Computed values

crystal	symmetry	system	experiment	method	remark	result
shcherbinaite (V₂O₅)	-	freestanding sheet, 1-layer-thick film	bulk V2O5 (Pmmn): band gap = 2.3 eV	PBE+D3(BJ)	-	computed energy band gap 2.09 eV
TlSbTe₂	R-3m	(11-20) face, 6.7 Å slab	-	DFT (PBE)	-	work function φ 4.34 eV
rutile-type VF₂	-	(001) face, 8.1 Å slab	-	PW91	-	largest atomic spin magnetic moment 2.653 μB
Ge	-	substitutional tin impurity, 1-in-32 replacement	-	r2SCAN meta-GGA	-	near-Fermi-level density of states (DOS, window half-width ≈ 0.4 eV) 0.019 states/eV per atom
Al₂NP	P3m1	(11-20) face, 8.6 Å slab	-	DFT-LDA	-	ionization potential 5.14 eV
ZnMgO₂	C2/m	(100) face, 19.3 Å slab	-	DFT (PBE)	-	electron affinity χ 3.00 eV
marcasite FeS₂	-	-	a = 4.447, b = 5.429, c = 3.385 Å (marcasite, single crystal, 160 K, Pnnm setting, single-crystal X-ray diffraction, on the paper's own axes)	DFT (PBE)	-	cell parameter a 4.440 Å; unit-cell parameter b 5.410 Å; cell length c 3.390 Å
Na₆AsPS₈	P-4	-	-	PBE+D3(BJ)	doubtful: it includes the strain energy of another functional's geometry	mixing enthalpy with respect to P-421c Na₃PS₄ and P-421c Na₃AsS₄ 0.902 meV per atom
ZrHfAl₄C₅	R3m	-	-	DFT (PBEsol)	-	near-Fermi-level density of states (DOS, window half-width ≈ 0.4 eV) 0.157 states/eV per atom
TaGeSi	C2	(001) face, 6.7 Å slab	-	DFT (PBE)	doubtful: it includes the strain energy of another functional's geometry	surface energy σ 1.98 J/m^2
rutile-type SiO₂	-	(110) face, 5.9 Å slab	SiO2 (amorphous): electron affinity = 0.9 eV (300 K, approximate)	DFT (PBE)	-	electron affinity χ 3.80 eV
Zr₃Ge₃N₈	C2	gallium replacing germanium (site 2 of 2), 1-in-6 replacement	-	TPSS	doubtful: it includes the strain energy of another functional's geometry	substitutional energy 0.54 eV
Ag₃Mg	-	film, in (100) orientation,, with a thickness of about 8 Å	-	revPBE	doubtful	near-Fermi-level density of states (DOS, window half-width ≈ 0.2 eV) 0.320 states/eV per atom
CoRuV₂Ge₂	Pmn2₁	-	-	DFT (PBEsol)	-	near-Fermi-level density of states (DOS, window half-width ≈ 0.4 eV) 1.002 states/eV per atom
zinc-blende CuCl	F-43m	(110) face, 7.5 Å slab	-	r²SCAN+D3(BJ)	doubtful: it includes the strain energy of another functional's geometry	surface energy σ 0.21 J/m^2
PdAu3	I4/mmm	(100) surface, 6.1 Å film	-	DFT (PBEsol)	-	near-Fermi-level density of states (DOS, window half-width ≈ 0.2 eV) 0.377 states/eV per atom